First-principles data

We ran MACE-MPA-0 (machine-learned potential) on cubic ZrFeRhTl [F-43m] and found that its bulk modulus B0 is 136 GPa. We ran r2SCAN+D3(BJ) on trigonal Sn2S3Te [P3m1] and found that its bulk modulus B0 is 32 GPa. We ran GGA-PBEsol on tetragonal CsNa2BiSe4 [I-42m] and found that its bulk modulus B0 is 17 GPa. We ran PET-MAD-S 1.6 (machine-learned potential) on tetragonal PtPd2Mg [P4/mmm] and found that its bulk modulus B0 is 138 GPa. When rhombohedral Ta2MoSi5C8 [R3m] is calculated with PET-OMAD-S (machine-learned potential), the bulk modulus B0 is 206 GPa. We ran r²SCAN on tetragonal Pb5GeSe3S3 [P4/mmm] and found that its bulk modulus B0 is 54 GPa. When Ag3Al4 [R-3m] is calculated with PET-OMAD-S (machine-learned potential), the bulk modulus B0 is 95 GPa. We ran PET-OMat-S (machine-learned potential) on PuTl3 [Pm-3m] and found that its bulk modulus B0 is 40 GPa. When CsB3S5 [P1] is calculated with PET-OMat-S (machine-learned potential), the bulk modulus B0 is 19 GPa. When rhombohedral Mg2HgZnSe4 [R3m] is calculated with GGA-PBEsol, the bulk modulus B0 is 52 GPa. We ran MACE-MPA-0 (machine-learned potential) on CoIn2S4 [I-4] and found that its bulk modulus B0 is 27 GPa. We ran HISS on tetragonal Cs2K2Mg4Sb3As [I4mm] and found that its bulk modulus B0 is 20 GPa. When trigonal Ti6CO2 [P-31m] is calculated with PET-MAD-S 1.6 (machine-learned potential), the bulk modulus B0 is 179 GPa. We ran PET-OMAD-S (machine-learned potential) on tetragonal VPO5 [P4/nmm] (started as P4/n) and found that its bulk modulus B0 is 51 GPa. When rhombohedral LaTlTe2 [R-3m] is calculated with GGA-PBEsol, the bulk modulus B0 is 33 GPa. When hexagonal Mg4ScAlO7 [P6_3/mmc] is calculated with rigid-ion Morse (force field), the bulk modulus B0 is 153 GPa. We ran MACE-MPA-0 (machine-learned potential) on tetragonal FePt6Au [P4/mmm] and found that its bulk modulus B0 is 225 GPa. When fcc Ti is calculated with rev-vdW-DF2, the bulk modulus B0 is 111 GPa. In the lab, Ti (P63/mmc) shows a bulk modulus of 105.1 GPa (300 K). We ran GGA-PBEsol on Co3P2O8 [P-1] and found that its bulk modulus B0 is 88 GPa. Measurements on Co3P2O8 (farringtonite-type monoclinic, P21/c) find a bulk modulus of 75 GPa (300 K, high-pressure powder XRD). When tetragonal PdAuCu2In8 [I4/mmm] is calculated with GGA-PBEsol, the bulk modulus B0 is 76 GPa. When CaMgPb2P4 [I-4] is calculated with PET-MAD-S 1.6+D3(BJ) (machine-learned potential), the bulk modulus B0 is 51 GPa. We ran GGA-PBEsol on monoclinic Li3MgPt4Zn4 [Cm] and found that its bulk modulus B0 is 119 GPa. We ran PET-OMAD-S (machine-learned potential) on Zn3Lu4Ga [P4/mmm] and found that its bulk modulus B0 is 75 GPa. When trigonal PbTiAs2O8 [P-3] is calculated with MACE-MPA-0 (machine-learned potential), the bulk modulus B0 is 44 GPa. We ran HSE on tetragonal CdCrRh2 [P4/mmm] (remark: doubtful: a missing or small moment may come from starting with too little spin, or none) and found that its bulk modulus B0 is 200 GPa. We ran HSE on hexagonal Sr2AuCuP2 [P-6m2] and found that its bulk modulus B0 is 68 GPa. We ran r²SCAN on tetragonal ZnTaNi2 [P4/mmm] and found that its bulk modulus B0 is 192 GPa. We ran SevenNet-0 (machine-learned potential) on monoclinic Ti3Ni3PtSb4 [Cm] and found that its bulk modulus B0 is 101 GPa. When rhombohedral Ba2LiO2F [R-3m] is calculated with GGA-PBEsol, the bulk modulus B0 is 51 GPa. We ran MACE-MPA-0 (machine-learned potential) on monoclinic NbW4Mo [C2/m] and found that its bulk modulus B0 is 336 GPa. We ran HSE on orthorhombic Sc2PSe [Pmmn] (on the lattice of Sc2AsSe) and found that its bulk modulus B0 is 78 GPa. When NiAs-type PdTe is calculated with GGA-PBEsol, the bulk modulus B0 is 117 GPa.